Relaxed structures from a DFT study of Be on Sn's site in SnO2 (P42/mnm)

They can include metastable forms and reference structures, such as a clean host or a free molecule. Learned potentials proposed many of the starting structures, and made any amorphous part.

A periodic cell (BeO48Sn23, charge +2), relaxed in r2SCAN with forces of up to 0.32 eV/Å left:
72
Lattice="9.5187 0 0 0 9.5187 0 0 0 9.6027" pbc="T T T"
Be 8.65 0.139 -0.001
O 0.898 8.496 1.256
O 8.601 0.906 1.454
O 3.763 0.932 1.562
Sn 7.17 2.387 1.593
O 0.931 3.777 1.585
O 5.663 3.798 1.616
O 3.869 5.614 1.592
O 8.64 5.722 1.583
Sn 2.473 7.079 1.572
Sn 7.179 7.196 1.577
O 5.669 8.621 1.617
Sn 2.518 2.523 1.715
Sn 9.462 0.106 3.143
O 1.473 1.459 3.13
Sn 4.755 0.018 3.201
O 6.215 1.473 3.196
O 8.091 3.306 3.188
Sn 4.827 4.824 3.222
Sn 9.514 4.787 3.196
O 1.438 6.273 3.166
O 6.274 6.269 3.183
O 3.264 8.107 3.167
O 8.13 8.104 3.174
O 3.356 3.358 3.299
O 3.804 0.923 4.798
O 8.608 0.995 4.802
Sn 2.342 2.358 4.797
Sn 7.131 2.413 4.799
O 0.931 3.846 4.797
O 5.748 3.909 4.798
O 8.616 5.719 4.798
O 3.866 5.771 4.798
Sn 2.345 7.201 4.797
Sn 7.184 7.193 4.798
O 5.694 8.613 4.797
O 0.912 8.7 4.799
O 3.357 3.358 6.295
Sn 4.756 0.017 6.394
O 6.215 1.473 6.401
O 8.088 3.309 6.408
Sn 4.828 4.823 6.373
Sn 9.515 4.786 6.4
O 1.44 6.271 6.427
O 6.273 6.268 6.414
O 3.265 8.106 6.426
O 8.129 8.104 6.423
Sn 9.467 0.102 6.461
O 1.474 1.461 6.465
Sn 2.52 2.523 7.881
O 3.764 0.932 8.032
Sn 7.171 2.387 8.004
O 0.931 3.774 8.011
O 5.662 3.796 7.98
O 3.868 5.612 8.003
O 8.641 5.722 8.012
Sn 2.473 7.078 8.022
Sn 7.18 7.196 8.019
O 5.669 8.62 7.978
O 8.603 0.909 8.145
O 0.897 8.493 8.324
Sn 4.788 0.01 9.599
O 6.218 1.47 9.6
O 3.257 3.252 9.6
O 8.042 3.367 9.6
Sn 4.857 4.75 9.599
Sn 0.016 4.776 9.598
O 1.577 6.102 9.599
O 6.259 6.225 9.599
O 3.401 8.01 9.598
O 7.967 8.221 9.6
O 0.932 9.298 9.598

A periodic cell (BeO96Sn47, charge +2), relaxed in r2SCAN with forces of up to 0.14 eV/Å left:
144
Lattice="-9.5187 -9.5187 0 9.5187 -9.5187 0 0 -9.5187 9.6027" pbc="T T T"
O 3.221 -15.809 0
O -1.465 -15.71 0
Sn -4.696 -14.326 0
Sn -0.011 -14.271 0
Sn 4.772 -14.25 0
O -3.279 -12.83 0
O 1.455 -12.842 0
O 6.217 -12.818 0
O -6.128 -11.026 0
O -1.461 -10.971 0.001
O 3.294 -10.988 0
O 7.967 -10.837 0
O -8.593 -9.741 0.001
Sn -4.739 -9.522 0
Sn -0.012 -9.506 0.001
Sn 4.744 -9.52 0
Be 8.633 -9.401 0.001
O 1.443 -8.053 0
O 6.221 -8.078 0
O -3.332 -8.043 0.001
O -1.481 -6.199 0
O 3.322 -6.214 0
Sn 0.005 -4.767 0
O 1.558 -3.412 0
O -8.603 -10.534 1.258
O -0.923 -18.142 1.449
Sn -2.365 -16.669 1.599
O 0.925 -15.267 1.581
O -3.802 -15.221 1.617
O -5.612 -13.389 1.599
O -0.902 -13.358 1.614
O 3.789 -13.393 1.6
Sn -7.042 -11.981 1.571
Sn -2.371 -11.896 1.606
Sn 2.359 -11.889 1.606
Sn 7.152 -11.857 1.575
O -3.835 -10.424 1.611
O 0.906 -10.442 1.61
O 5.654 -10.448 1.609
O -5.762 -8.6 1.57
O -0.939 -8.594 1.613
O 3.822 -8.594 1.601
Sn -2.385 -7.134 1.601
Sn 2.381 -7.132 1.588
O -3.9 -5.708 1.603
O 0.913 -5.689 1.609
O -0.917 -3.803 1.574
Sn 2.499 -16.534 1.736
Sn -0.066 -18.95 3.123
O -1.414 -20.469 3.165
O -3.294 -17.591 3.204
O 1.463 -17.581 3.155
O -1.424 -15.762 3.2
O -6.206 -15.731 3.188
Sn -4.729 -14.289 3.209
Sn -0.006 -14.28 3.217
Sn 4.787 -14.211 3.22
O -8.091 -12.77 3.153
O -3.284 -12.816 3.208
O 1.449 -12.828 3.218
O 6.241 -12.788 3.183
O -1.449 -10.966 3.211
O 3.281 -10.971 3.215
O -6.246 -10.948 3.159
Sn -4.766 -9.52 3.205
Sn -0.004 -9.517 3.225
Sn 4.745 -9.514 3.2
O 1.445 -8.069 3.185
O -3.335 -8.05 3.195
O -1.477 -6.196 3.194
Sn -0.017 -4.743 3.184
O 3.336 -15.685 3.311
O 0.91 -19.914 4.716
O -0.92 -22.859 4.787
Sn -2.365 -21.394 4.793
Sn 2.355 -21.392 4.779
O -0.927 -18.087 4.779
O 3.812 -18.117 4.794
Sn 7.129 -16.651 4.796
Sn -2.391 -16.65 4.807
O -3.812 -15.174 4.81
O 0.921 -15.201 4.817
O 5.707 -15.175 4.793
O -5.677 -13.315 4.777
O -0.92 -13.341 4.816
O 3.843 -13.315 4.827
Sn -2.365 -11.876 4.81
Sn 2.356 -11.874 4.824
O -3.838 -10.439 4.805
O 5.681 -10.439 4.798
O -0.925 -8.569 4.827
O 3.813 -8.597 4.809
Sn 2.361 -7.145 4.75
O 0.921 -5.681 4.786
Sn 2.361 -16.664 4.853
O 0.911 -10.396 4.888
O -6.183 -15.685 6.293
Sn -0.007 -23.799 6.387
O 1.448 -22.346 6.385
O -1.449 -20.484 6.392
O 3.281 -20.489 6.388
Sn -4.766 -19.039 6.398
Sn -0.004 -19.035 6.38
Sn 4.746 -19.033 6.404
O -3.336 -17.568 6.408
O 1.446 -17.587 6.418
O 6.223 -17.59 6.399
O 8.094 -15.762 6.403
O -1.478 -15.714 6.409
O 3.313 -15.731 6.416
Sn -0.017 -14.262 6.419
Sn 4.79 -14.289 6.395
Sn -4.733 -14.211 6.383
O -3.278 -12.787 6.42
O 1.429 -12.772 6.449
O 6.235 -12.816 6.396
O -1.415 -10.951 6.438
O 3.273 -10.949 6.443
O 1.463 -8.062 6.448
Sn -0.063 -9.434 6.484
Sn -7.02 -16.534 7.868
O 0.925 -24.785 8.022
O -0.902 -22.876 7.99
O 3.788 -22.912 8.004
Sn -2.371 -21.415 7.998
Sn 2.359 -21.407 7.997
O 0.906 -19.961 7.994
O 5.654 -19.967 7.994
O -3.835 -19.943 7.992
O -5.762 -18.119 8.034
O -0.94 -18.113 7.991
O 3.822 -18.113 8.003
Sn -2.386 -16.652 8.002
Sn 2.381 -16.65 8.015
Sn 7.154 -16.67 8.004
O -3.901 -15.226 8
O 0.913 -15.208 7.995
O 5.717 -15.221 7.987
O 3.907 -13.389 8.005
O -0.917 -13.322 8.029
Sn 2.476 -11.982 8.032
Sn -2.367 -11.857 8.028
O 8.596 -18.142 8.155
O 0.915 -10.536 8.336

A periodic cell (BeO48Sn23, charge +1, atomic moments summing to 0.9 μB), relaxed in r2SCAN with forces of up to 0.34 eV/Å left:
72
Lattice="9.5187 0 0 0 9.5187 0 0 0 9.6027" pbc="T T T"
O 6.175 1.495 0.008
O 3.216 3.208 0.004
O 1.466 6.213 0.014
O 0.854 0.312 0.657
O 3.768 0.906 1.581
Sn 7.14 2.411 1.596
O 0.906 3.769 1.573
O 5.662 3.833 1.584
O 3.843 5.639 1.57
O 8.612 5.694 1.583
Sn 2.451 7.116 1.567
Sn 7.209 7.219 1.552
O 5.693 8.626 1.587
O 0.995 8.755 1.613
O 8.502 0.895 1.68
Sn 2.427 2.423 1.691
O 1.424 6.279 3.144
Sn 4.77 0.004 3.197
O 1.452 1.494 3.212
O 6.203 1.48 3.206
O 3.347 3.344 3.223
O 8.049 3.334 3.21
Sn 4.815 4.811 3.198
Sn 9.504 4.78 3.191
O 6.255 6.262 3.15
O 3.317 8.063 3.17
O 8.116 8.075 3.19
Sn 9.469 0.08 3.255
O 3.832 0.933 4.791
Sn 2.395 2.403 4.786
Sn 7.122 2.412 4.821
O 0.943 3.859 4.778
O 5.717 3.894 4.801
O 3.862 5.738 4.777
O 8.599 5.692 4.796
Sn 2.368 7.163 4.782
Sn 7.159 7.16 4.779
O 5.683 8.597 4.787
O 0.943 8.653 4.796
O 8.6 0.983 4.856
O 3.364 3.374 6.313
Sn 0.026 0.03 6.438
O 1.492 1.503 6.407
O 6.203 1.462 6.415
O 8.076 3.296 6.426
Sn -0.001 4.756 6.388
Sn 4.805 4.835 6.395
O 1.471 6.196 6.379
O 6.247 6.257 6.407
O 3.289 8.075 6.399
O 8.068 8.1 6.365
Sn 4.758 9.512 6.389
Sn 2.501 2.5 7.869
O 3.764 0.92 8.012
Sn 7.196 2.317 8.022
O 0.933 3.781 8.02
O 5.664 3.804 7.993
O 3.798 5.661 8.011
O 8.63 5.69 7.984
Sn 2.326 7.174 7.994
Sn 7.192 7.19 7.99
O 0.836 8.561 8.013
O 5.686 8.625 7.993
O 8.664 0.87 8.093
Be 9.256 9.206 9.1
Sn 4.772 0.012 9.59
O 8.064 3.322 9.601
Sn 4.814 4.78 9.575
Sn 9.514 4.774 9.59
O 6.25 6.254 9.584
O 3.315 8.07 9.585
O 8.148 8.113 9.55

A periodic cell (BeO48Sn23, charge +2), relaxed in HSE06 with forces of up to 0.12 eV/Å left:
72
Lattice="9.5187 0 0 0 9.5187 0 0 0 9.6027" pbc="T T T"
O 0.926 8.507 1.221
O 8.578 0.892 1.468
O 3.767 0.937 1.568
Sn 7.159 2.383 1.596
O 0.935 3.778 1.587
O 5.671 3.816 1.612
O 3.881 5.619 1.591
O 8.643 5.714 1.584
Sn 2.472 7.072 1.569
Sn 7.178 7.198 1.577
O 5.665 8.628 1.617
Sn 2.523 2.527 1.726
Sn 9.454 0.114 3.149
O 1.469 1.468 3.136
Sn 4.755 0.014 3.201
O 6.209 1.479 3.199
O 8.084 3.303 3.188
Sn 4.832 4.833 3.223
Sn 9.517 4.781 3.194
O 1.449 6.267 3.167
O 6.282 6.277 3.186
O 3.263 8.098 3.168
O 8.13 8.106 3.172
O 3.359 3.358 3.298
O 3.804 0.917 4.798
O 8.599 0.992 4.799
Sn 2.352 2.365 4.798
Sn 7.124 2.415 4.798
O 0.928 3.843 4.798
O 5.744 3.916 4.798
O 8.623 5.716 4.798
O 3.876 5.771 4.797
Sn 2.345 7.202 4.797
Sn 7.192 7.197 4.798
O 5.696 8.617 4.798
O 0.9 8.7 4.799
O 3.359 3.359 6.297
Sn 4.755 0.013 6.395
O 6.21 1.479 6.397
O 8.084 3.303 6.408
Sn -0.001 4.78 6.401
Sn 4.832 4.834 6.373
O 1.45 6.265 6.427
O 6.282 6.276 6.41
O 3.264 8.097 6.426
O 8.13 8.105 6.424
Sn 9.456 0.112 6.45
O 1.468 1.468 6.46
Sn 2.524 2.527 7.87
O 3.767 0.937 8.027
Sn 7.159 2.383 8
O 0.936 3.778 8.009
O 5.671 3.816 7.984
O 3.881 5.62 8.004
O 8.643 5.714 8.011
Sn 2.471 7.071 8.025
Sn 7.178 7.198 8.019
O 5.666 8.628 7.979
O 8.579 0.894 8.129
O 0.923 8.504 8.368
Sn 4.778 0.009 9.599
Be 8.635 0.133 9.6
O 6.209 1.476 9.6
O 3.243 3.234 9.599
O 8.05 3.341 9.599
Sn 0.013 4.766 9.599
Sn 4.864 4.761 9.599
O 1.581 6.091 9.599
O 6.266 6.23 9.599
O 3.404 8 9.598
O 7.955 8.214 9.599
O 0.915 9.271 9.6

A periodic cell (BeO48Sn23, charge +2), relaxed in DD-RSH-CAM with forces of up to 0.26 eV/Å left:
72
Lattice="9.5187 0 0 0 9.5187 0 0 0 9.6027" pbc="T T T"
O 0.935 8.492 1.213
O 8.56 0.877 1.477
O 3.779 0.947 1.574
Sn 7.156 2.383 1.597
O 0.946 3.792 1.591
O 5.677 3.826 1.61
O 3.89 5.622 1.59
O 8.644 5.709 1.584
Sn 2.477 7.067 1.567
Sn 7.175 7.198 1.578
O 5.662 8.634 1.617
Sn 2.525 2.53 1.732
O 1.463 1.476 3.139
Sn 4.756 0.016 3.202
Sn 9.444 0.117 3.157
O 6.21 1.486 3.201
O 8.082 3.303 3.188
Sn 0.001 4.782 3.195
Sn 4.834 4.834 3.223
O 1.459 6.265 3.169
O 6.283 6.279 3.186
O 3.267 8.092 3.169
O 8.121 8.107 3.174
O 3.36 3.358 3.299
O 3.804 0.917 4.798
O 8.592 0.991 4.8
Sn 2.353 2.37 4.798
Sn 7.123 2.421 4.798
O 0.924 3.845 4.798
O 5.742 3.919 4.798
O 8.625 5.715 4.798
O 3.883 5.766 4.797
Sn 2.349 7.202 4.797
Sn 7.19 7.196 4.798
O 5.694 8.622 4.798
O 0.892 8.701 4.799
O 3.36 3.358 6.297
Sn 4.756 0.016 6.394
Sn 9.446 0.115 6.443
O 6.21 1.486 6.395
O 8.082 3.303 6.409
Sn 0.002 4.782 6.401
Sn 4.834 4.834 6.372
O 1.46 6.264 6.425
O 6.283 6.279 6.409
O 3.268 8.091 6.426
O 8.121 8.107 6.422
O 1.463 1.477 6.457
Sn 2.526 2.53 7.863
O 3.779 0.947 8.021
Sn 7.156 2.383 7.999
O 0.946 3.792 8.005
O 5.677 3.825 7.986
O 3.891 5.623 8.005
O 8.644 5.709 8.011
Sn 2.476 7.066 8.027
Sn 7.175 7.198 8.018
O 5.662 8.634 7.978
O 8.56 0.878 8.12
O 0.933 8.491 8.377
Sn 4.778 0.011 9.599
Be 8.623 0.122 9.6
O 6.21 1.482 9.6
O 3.233 3.222 9.599
O 8.061 3.326 9.599
Sn 0.017 4.767 9.599
Sn 4.87 4.766 9.599
O 1.587 6.09 9.599
O 6.266 6.233 9.599
O 3.4 8.003 9.598
O 7.938 8.206 9.6
O 0.895 9.238 9.599

A periodic cell (BeO48Sn23, net moment 2 μB), relaxed in DD-RSH-CAM with forces of up to 0.27 eV/Å left:
72
Lattice="9.5187 0 0 0 9.5187 0 0 0 9.6027" pbc="T T T"
Be 9.395 1.01 0.01
O 1.361 1.543 0
O 6.185 1.477 0
O 3.312 3.273 0.001
O 8.056 3.313 0
Sn 4.799 4.68 0
O 6.172 6.147 0.001
O 8.688 1.014 1.474
O 3.8 0.902 1.595
Sn 2.359 2.38 1.592
Sn 7.146 2.363 1.596
O 5.683 3.801 1.632
O 0.926 3.859 1.599
O 3.859 5.609 1.598
O 8.603 5.668 1.615
Sn 2.46 7.043 1.597
Sn 7.14 7.145 1.557
O 5.643 8.594 1.604
O 1.03 8.588 1.69
Sn 9.448 0.071 3.178
O 6.235 1.433 3.193
O 1.447 1.451 3.194
O 3.294 3.285 3.201
O 8.053 3.295 3.204
Sn 4.764 4.761 3.215
Sn 9.51 4.755 3.201
O 1.468 6.204 3.2
O 6.234 6.23 3.192
O 3.293 8.047 3.198
O 8.056 8.098 3.177
Sn 4.749 9.514 3.196
O 3.832 0.908 4.801
O 8.569 0.956 4.799
Sn 2.377 2.374 4.802
Sn 7.12 2.39 4.799
O 0.907 3.826 4.801
O 5.674 3.829 4.796
O 3.832 5.689 4.804
O 8.61 5.699 4.801
Sn 2.332 7.169 4.803
Sn 7.148 7.155 4.801
O 0.873 8.639 4.8
O 5.676 8.601 4.801
Sn 9.444 0.074 6.423
O 6.235 1.434 6.406
O 1.446 1.45 6.411
O 3.293 3.287 6.4
O 8.053 3.293 6.395
Sn 4.77 4.753 6.384
Sn 9.509 4.753 6.402
O 1.468 6.2 6.404
O 6.231 6.23 6.406
O 3.296 8.047 6.406
O 8.056 8.097 6.426
Sn 4.751 9.515 6.407
O 1.035 8.593 7.905
O 3.796 0.902 8.006
Sn 2.359 2.382 8.011
Sn 7.145 2.365 8.005
O 5.682 3.802 7.973
O 0.926 3.859 8.003
O 3.859 5.612 7.999
O 8.602 5.669 7.985
Sn 2.459 7.045 8.001
Sn 7.134 7.141 8.042
O 5.642 8.593 7.997
O 8.684 1.013 8.12
Sn 9.502 4.784 9.601
O 1.468 6.221 9.599
O 3.32 8.011 9.6
O 8.005 7.974 9.599
Sn 4.75 9.515 9.601

A periodic cell (BeO48Sn23, charge +1, net moment 3 μB), relaxed in DD-RSH-CAM with forces of up to 0.15 eV/Å left:
72
Lattice="9.5187 0 0 0 9.5187 0 0 0 9.6027" pbc="T T T"
Sn 4.736 0.008 -0.001
Be 9.393 1.057 0.006
O 1.36 1.546 0
O 6.189 1.473 -0.001
O 3.309 3.271 -0.001
O 8.065 3.304 -0.001
Sn 9.515 4.765 -0.001
O 6.206 6.185 -0.001
O 3.326 8.012 -0.001
O 8.674 0.996 1.465
O 3.802 0.892 1.598
Sn 2.354 2.38 1.59
Sn 7.145 2.365 1.6
O 5.693 3.82 1.623
O 0.917 3.868 1.602
O 3.878 5.622 1.59
O 8.598 5.718 1.589
Sn 2.465 7.048 1.601
Sn 7.064 7.08 1.638
O 5.687 8.593 1.583
O 1.016 8.571 1.694
Sn 4.755 -0.001 3.199
Sn 9.443 0.068 3.175
O 1.438 1.445 3.184
O 6.236 1.435 3.193
O 3.28 3.272 3.197
O 8.05 3.309 3.202
Sn 4.738 4.728 3.219
Sn 9.516 4.761 3.203
O 1.468 6.208 3.193
O 6.205 6.2 3.236
O 3.314 8.038 3.195
O 8.042 8.082 3.159
O 3.828 0.906 4.8
O 8.559 0.947 4.8
Sn 2.36 2.36 4.801
Sn 7.119 2.397 4.8
O 0.904 3.826 4.801
O 5.653 3.811 4.801
O 3.811 5.667 4.8
O 8.61 5.708 4.8
Sn 2.335 7.172 4.801
Sn 7.152 7.163 4.8
O 0.86 8.634 4.801
O 5.688 8.604 4.801
Sn 4.755 -0.001 6.402
Sn 9.441 0.069 6.427
O 1.437 1.445 6.418
O 6.235 1.436 6.407
O 3.28 3.272 6.404
O 8.05 3.309 6.398
Sn 4.738 4.728 6.382
Sn 9.516 4.761 6.398
O 1.469 6.207 6.408
O 6.205 6.2 6.365
O 3.315 8.038 6.406
O 8.042 8.082 6.441
O 1.018 8.573 7.906
O 3.801 0.892 8.003
Sn 2.353 2.379 8.011
Sn 7.145 2.364 8.001
O 5.694 3.82 7.978
O 0.916 3.867 7.999
O 3.878 5.622 8.011
O 8.598 5.717 8.011
Sn 2.465 7.048 8
Sn 7.064 7.079 7.963
O 5.687 8.593 8.019
O 8.671 0.995 8.134
Sn 4.796 4.674 9.602
O 1.461 6.229 9.602
O 8.093 7.994 9.601
